ScSb3Ga4O12 (P2) was studied in HSE06 hybrid DFT, where its computed E_gap equals 2.92 eV.

Within SOGGA, Sc5Au (C2/m, no. 12) is found to have a computed E_gap of 0.00 eV.

Within TASK, SrHgF4 (P4/mmm, no. 123) is found to have a computed E_gap of 4.18 eV.

Measurements on unstrained Sr2CuO3 (single-chain cuprate, Immm) find a band gap of 1.5 eV. Sr2CuO3 (Immm) (+2% uniaxial strain along [001], other dimensions held) was studied in GGA-PBEsol, where its computed E_gap equals 0.00 eV.